First-principles data

1. rhombohedral europium oxyfluoride: PBEsol+SOC magnetization M 1.99 μB per atom
2. Mn$_3$FeRu$_2$Ni$_3$Ga$_3$ in Imm2, #44: optB88-vdW magnetization M 1.01 μB per atom
3. Pt$_2$NiGa in P4/mmm, #123, applied [001]–[100] shear of +6.75%: PBEsol magnetization M 0.00 μB per atom
4. TiFe$_2$Ga in Fm$\bar{3}$m, #225: r2SCAN (remark: doubtful) magnetization M 0.92 μB per atom
5. Ti$_2$CoIn in F$\bar{4}$3m, #216: HSE06 (remark: doubtful) magnetization M 0.51 μB per atom
6. Na$_2$MnSnS$_4$ in I$\bar{4}$, #82, +2% (001) biaxial strain: PBE0 magnetization M 0.00 μB per atom
7. L21 TiCo$_2$Ge, +1% (110) biaxial strain: mTASK (remark: doubtful) magnetization M 0.50 μB per atom [measured: unstrained TiCo2Ge (L2_1 Heusler, Fm-3m): saturation moment per atom = 0.485 μB (5 K, SQUID magnetometry)]
8. Co2Ni3Ag in P4/mmm, +1.5% biaxial strain in the (001) plane, other dimensions held: PBEsol magnetization M 0.89 μB per atom
9. VAu in P4/nmm, #129, lattice fixed to that of TiAu: TM magnetization M 0.43 μB per atom
10. MgCeSn in I4/mmm, #139, +3% (100) biaxial strain: LDA magnetization M 0.30 μB per atom
11. SrRuTeO$_6$ in P312, #149, -0.8% uniaxial deformation along [0001]: BEEF-vdW magnetization M 0.22 μB per atom
12. CrSnO2 in P63/mmc, +1.5% biaxial strain in the (11-20) plane: r2SCAN+rVV10 magnetization M 0.74 μB per atom